Computed values

crystal	space group	system	method	remark	result	experiment
SrCu4Sn	F-43m	Mn substituting for Cu, 1 in 16	GGA-PBEsol	-	substitution energy 0.99 eV	-
tetragonal ThIr2Ge2	P4/nmm, No. 129	-	GGA-PBEsol	-	volume 18.0 Å³/atom	-
monoclinic Sr2Bi2O5	P21/c, No. 14	Cd dopant on a Bi site, substituted fraction x = 1/8	MS1	doubtful: it includes the strain energy of another functional's geometry	substitution energy 2.01 eV	-
trigonal Mg2ScPd2	P-3m1, No. 164	(10-11) facet, t_film = 12.7 Å	HISS	-	work function 3.59 eV	-
orthorhombic Bi2O3 (bismuth oxide)	Pbcn, No. 60	(010) facet, t_film = 10.4 Å	GGA-PBEsol	-	electron affinity 2.58 eV	-
ZnSe	Pmmn	(100) surface, 4.0 Å film	GGA-PBEsol	-	ionization potential 6.05 eV	ZnSe (phase not stated): ionisation energy = 6.82 eV (photothreshold)
tetragonal Sn2HgS3	I4/mmm, No. 139	neutral Hg monovacancy, relative to the pure elements, supercell of 30 atoms	HSE06 hybrid DFT	doubtful: it includes the strain energy of another functional's geometry	formation energy -0.54 eV	-
tetragonal NdCo2As2	I4/mmm, No. 139	-	r2SCAN meta-GGA	-	computed band gap 0.00 eV	-
orthorhombic BaSe3 (barium triselenide)	Cmcm, No. 63	S dopant on a Se site (4-fold site), dopant: S, 16.7%	HSE06 hybrid DFT	-	computed widest gap near the Fermi level 1.317 eV; computed gap between filled and empty levels 1.317 eV	undoped BaSe3 (P-421m): band gap = 1.6 eV (powder, optical absorption edge)
orthorhombic Sr2LaIr6Si6	Fmmm, No. 69	-	PET-OMAD-S (machine-learned potential)	-	shear modulus (Hill average) 92.60 GPa; Young's modulus (Hill average) 224.6 GPa; highest zone-centre vibration of the computed cell 400.2 cm⁻¹; energy of mixing from SrIr2Si2 and LaIr2Si2 in the I4/mmm structure 1.320 meV/atom; Poisson's ratio (Hill average) 0.212; longitudinal speed of sound in a polycrystal 4.933 km/s	-
tetragonal AgSbF4	P4/mmm, No. 123	-	PET-MAD-S 1.6 (machine-learned potential)	-	volume 14.6 Å³/atom	-
tetragonal CuInSn2	P4/mmm, No. 123	neutral Sn-on-Cu antisite, relative to the pure elements, supercell of 32 atoms	r2SCAN+D3(BJ)	-	formation energy 0.99 eV	-
TiSi2	P3212	Pd substituting for Si, 1 in 18	HSE06 hybrid DFT	-	density of states within about 0.4 eV of the Fermi level 0.364 states/eV per atom	-
tetragonal TiCrAl6	P4/mmm, No. 123	neutral Ti monovacancy, relative to the pure elements, supercell of 32 atoms	PET-OMat-S (machine-learned potential)	-	formation energy 2.36 eV	-
monoclinic ordered GaP0.5As0.5	P21/m, No. 11	(010) facet, t_film = 9.8 Å	GGA-PBEsol	-	electron affinity 4.25 eV	-
Hf3TaSe8	-	neutral Se monovacancy (site 4 of 4) in a sheet, supercell of 36 atoms	r2SCAN meta-GGA	-	work function 4.97 eV	-
tetragonal Hf4Ir3Cu	I4/mmm, No. 139	-	optB88-vdW	-	density of states within about 0.4 eV of the Fermi level 0.583 states/eV per atom	-
HfSnTe4	P3m1	Pb substituting for Sn, 1 in 4	r2SCAN+D3(BJ)	-	density of states within about 0.4 eV of the Fermi level 0.315 states/eV per atom	-
triclinic MoReSn2S8	P1, No. 1	Sb dopant on a Sn site (site 1 of 2), substituted fraction x = 1/6	PET-MAD-S 1.6 (machine-learned potential)	doubtful: it includes the strain energy of another functional's geometry	substitution energy 0.54 eV	-
RuPt4Pd	P4/mmm	(110) surface, 7.7 Å film	GGA-PBEsol	-	surface energy 2.40 J/m2	-
rhombohedral BiSbTe3	R3m, No. 160	2D sheet, 2 monolayers	HSE06 hybrid DFT	-	computed band gap 0.83 eV	-
monoclinic VPdTe4	Cm, No. 8	2D sheet, 1 monolayer	GGA-PBEsol	doubtful	work function 4.58 eV	-
orthorhombic Sr2Pd3InGe4	C222, No. 21	Sb dopant on a Ge site (site 2 of 3), substituted fraction x = 1/12	r2SCAN+SOC	-	density of states within about 0.4 eV of the Fermi level 0.400 states/eV per atom	-
tetragonal PdNiGe	P4/nmm, No. 129	Cr dopant on a Ge site, substituted fraction x = 1/8	r2SCAN meta-GGA	-	density of states within about 0.4 eV of the Fermi level 0.354 states/eV per atom; spin polarisation near the Fermi level 41.81 %; net spin moment of the cell 3.558 μB; largest spin moment on one atom 3.295 μB	-
monoclinic LaY2Ni4Zn2	C2/m, No. 12	Sc dopant on an Y site, substituted fraction x = 1/8	AM05	-	density of states within about 0.4 eV of the Fermi level 0.709 states/eV per atom	-
NbW3S7Se	P3m1	I substituting for Se, 1 in 4	rev-vdW-DF2	-	lattice constant a 3.225 Å; lattice constant c 24.99 Å; mean distance from the doped site to its 3 nearest neighbours 2.809 Å; change in volume per atom 1.007 %	-
TlBr2I	C2/m	-	rVV10	-	lattice constant a 10.48 Å; lattice constant b 4.821 Å; lattice constant c 5.806 Å	-
WRu5Si4	P4/mmm	-	r2SCAN meta-GGA	-	lattice constant a 2.882 Å; lattice constant c 15.40 Å	-
monoclinic Ba2Sn3S8	C2/m, No. 12	As dopant on a S site (site 2 of 3), substituted fraction x = 1/16	PBEsol+D3	-	net spin moment of the cell 1 μB; largest spin moment on one atom 0.784 μB	-
Ca2Au3InAl4	P-4m2	Hg substituting for In, 1 in 4	GGA-PBEsol	-	density of states within about 0.4 eV of the Fermi level 0.414 states/eV per atom	-
4Hc-tantalum diselenide	-	I dopant on a Se site (site 2 of 4), substituted fraction x = 1/24	PET-OMAD-S (machine-learned potential)	doubtful: it includes the strain energy of another functional's geometry	substitution energy 0.26 eV	-
beta-Ti3Au	Pm-3n, No. 223	Mo dopant on a Ti site, substituted fraction x = 1/24	r2SCAN meta-GGA	-	substitution energy 0.28 eV	-